As measured, Ta (Im-3m) at ambient pressure has a Young's modulus of 186 GPa (bulk), a C44 of 82.6 GPa (single crystal) and a Poisson's ratio of 0.34 (polycrystal, 295 K). As measured, Ta (bcc, Im-3m) at ambient pressure has a C11 of 267 GPa (single crystal, 298 K) and a C12 of 160 GPa (single crystal). As measured, Ta (cubic, Im-3m) at ambient pressure has a shear modulus of 68.61 GPa (298 K). Calculations on body-centered cubic Ta (under an applied pressure of 2 GPa) with PET-MAD-S 1.6 (machine-learned potential) yield a G_VRH of 36.83 GPa, a VRH Young's modulus of 101.6 GPa, an elastic stiffness constant C11 of 172.0 GPa, an elastic stiffness constant C12 of 124.8 GPa, an elastic stiffness constant C44 of 49.66 GPa and a Poisson's ratio νH in the Hill approximation of 0.380.